DFT results

We ran r²SCAN+rVV10, from the Fermi surface on NaPb4S5 [I4/m] and found that its average plasma frequency is 2.77 eV.
When HfH2Te [R3m] (gap: HSE06, wavelength: 1550, thickness: 500) is calculated with r²SCAN+rVV10 with independent particles and HSE06's gap, at 1550 nm, the real part of the refractive index at 1550 nm (provided the direct gap exceeds the photon energy) is 4.236 and the double refraction at 1550 nm (if that is longer than the direct-gap wavelength) is 0.795.
We ran r²SCAN+rVV10 on the (012) surface of As2S5 [P21/c] and found that its surface energy σ is 0.17 J/m².
When CuPdS2 [Pmna] is calculated with r²SCAN, the atomic volume is 18.4 Å³/atom.
When sphalerite-type CdSe is calculated with G0W0 with spin-orbit coupling, the theoretical band-gap energy is 1.53 eV. Experiment gives it a band gap of 1.7 eV (sphalerite, 300 K, direct).
When Tl2BaSnTe4 [I-42m] is calculated with r²SCAN, the net magnetic moment μ is 0.00 Bohr magnetons per atom.
When V3SCl7 [P3m1] (temperature: 300) is calculated with HSE06+D3 (remark: without scattering by spins), the lattice thermal conductivity along the most conductive direction at 300 K from the Boltzmann transport equation with HSE06 is 5.62 W/(m K), the HSE06-BTE average κ_lat at 300 K with no isotope scattering is 4.33 W/(m K), the 300 K lattice thermal conductivity (LTC) along a from the Peierls–Boltzmann equation using HSE06 is 5.62 W/(m K), the HSE06 phonon thermal conductivity in the b direction at 300 K from Boltzmann transport theory is 5.62 W/(m K) and the c-axis lattice thermal conductivity at 300 K from the Boltzmann transport equation with HSE06 is 1.61 W/(m K).
When GeSiSe3 [C2/m] is calculated with HSE, the theoretical band-gap energy is 1.56 eV.
We ran r²SCAN on Sc6GeS3 [P21/m] and found that its elastic shear modulus is 45 GPa and its Young modulus is 116 GPa.
When Ni2SbTe [P-6m2] is calculated with r²SCAN+rVV10, the ρ is 8.69 g/cm³, the energy relative to the most stable decomposition products is 35 meV/atom, the cohesive energy Ec is 3.96 eV atom⁻¹ and the D(EF) is 0.58 per eV per atom.
We ran r²SCAN+rVV10 on Cu5Sn2Te7 [C2] and found that its atomic volume is 27.6 Å³/atom.
When KCuMg3V3O12 [C2/c] is calculated with r²SCAN+U, the ρ is 3.52 g/cm³.
When La2SbO [P4/nmm] is calculated with r²SCAN, the electrical resistivity at 300 K is 46.1 μΩ·cm.
When the (11-20) surface plane of SmAl3Br12 [P3121] is calculated with r²SCAN+rVV10 (remark: may be polar), the surface energy σ is 0.28 J/m².
When Li2AgSn [F-43m] is calculated with G₀W₀@r²SCAN, the G0W0 quasiparticle lifetime of electrons 2 eV above the Fermi level is 12.2 fs, the electron inelastic mean free path λ at 2 eV in the G0W0 approximation is 5.5 nm, the electron inelastic mean free path λ at 5 eV in the G0W0 approximation is 2.7 nm, the quasihole lifetime at 2 eV from one-shot GW is 4.0 fs and the hot-hole inelastic mean free path λh at 2 eV from one-shot GW is 2.5 nm.
When MnTi2O6 [C2/m] is calculated with r²SCAN+U, the atomic volume is 9.3 Å³/atom.
We ran r²SCAN on CaCu2In [Fm-3m] and found that its formation enthalpy is -0.14 eV atom⁻¹.
We ran r²SCAN+rVV10 on MgCN2 [R-3m] and found that its formation enthalpy is -0.79 eV atom⁻¹. In the lab, it shows a formation enthalpy of -61 kcal/mol (298 K).
When ordered CdTe0.25Se0.75 [P-43m] is calculated with derived from AMSET without the carriers' screening of phonons (r²SCAN's bands fitted to HSE06's, with spin-orbit coupling), and from the phonons' Boltzmann equation (r²SCAN+rVV10), the maximum p-type thermoelectric figure of merit at 600 K (κL scaled from 300 K) is 0.277.
We ran phonons at Γ and the response to a field (r²SCAN) on ScRhTe [F-43m] (temperature: 600, bands: hse06, carriers: holes, doping: 19) and found that its static relative permittivity supplied to AMSET is 20.3 and its ħω_po is 29 meV.
We ran r²SCAN+rVV10 on chalcopyrite BeSnAs2 [I-42d] and found that its aa component of the lattice thermal conductivity tensor at 300 K (BTE with r2SCAN force constants) is 26.34 W/(m K), its b-axis κl at T = 300 K obtained by solving the BTE with the r²SCAN functional is 26.34 W/(m K), its κph ∥ c (300 K, BTE, r2SCAN) is 22.78 W/(m K), its phonon mean free path at which the normalized cumulative κL reaches 0.5 (BTE with r2SCAN, T = 300 K) is 238.6 nm, its mean κ_lat at 300 K with no phonon–isotope scattering (r2SCAN phonon BTE) is 26.86 W/(m K) and its four-phonon contribution to the total scattering rate of heat-carrying phonons at 300 K (BTE, r2SCAN) is 7.6 %.
When CaBi3O6 [R-3] is calculated with r²SCAN, the lowest principal plasma energy is 1.04 eV, the ratio of the two largest principal plasma energies (smaller/larger) is 0.24, the fraction of incident solar radiation absorbed by a flat surface is 74 %, the daylight transmittance at a film thickness of 10 nm is 83 %, the Q_LSP (−ε′/ε″) at 633 nm is 0.00 and the spectral reflectance at 633 nm is 15 %.
We ran r²SCAN+rVV10, harmonic on La2Ni2Zn [Immm] and found that its 1D u_rms(Zn) at 298 K (r2SCAN) is 0.104 Å.
We ran HSE on tetragonal CuCr2O4 [I41/amd] and found that its net magnetic moment μ is 0.00 Bohr magnetons per atom. As measured, it has a saturation moment per atom of 0.071 μB (tetragonally distorted normal spinel).
When BaGa2SiSe6 [P1] is calculated with HSE, the theoretical direct gap Eg^dir is 3.29 eV and the theoretical band gap with SOC is 3.07 eV. As measured, BaGa2SiSe6 (alloy, R3) has a band gap of 2.88 eV. As measured, BaGa2SiSe6 (trigonal, R3) has a band gap of 2.88 eV.
We ran r²SCAN+D4 on TiOF [P4/mmm] and found that its elastic shear modulus is 105 GPa and its Young modulus is 269 GPa.
We ran r²SCAN on the (21-31) surface of Hf [P6/mmm] and found that its surface energy σ is 2.15 J/m².
We ran HSE on HgInPSe [R3m] and found that its theoretical band-gap energy is 0.60 eV.
When TmRuZn [Imma] is calculated with r²SCAN, the ρ is 10.73 g/cm³, the energy relative to the most stable decomposition products is -6 meV/atom and the D(EF) is 0.60 per eV per atom.
When eta-carbide-type Ti3Cu3O is calculated with r²SCAN, the formation enthalpy is -0.92 eV atom⁻¹.
We ran r²SCAN on the (01-12) surface plane of AuAlS2 [R-3m] and found that its surface energy σ is 0.39 J/m².
We ran linear response in r²SCAN on Li8Cd3 [R-3m] and found that its electron-phonon coupling strength is 0.63.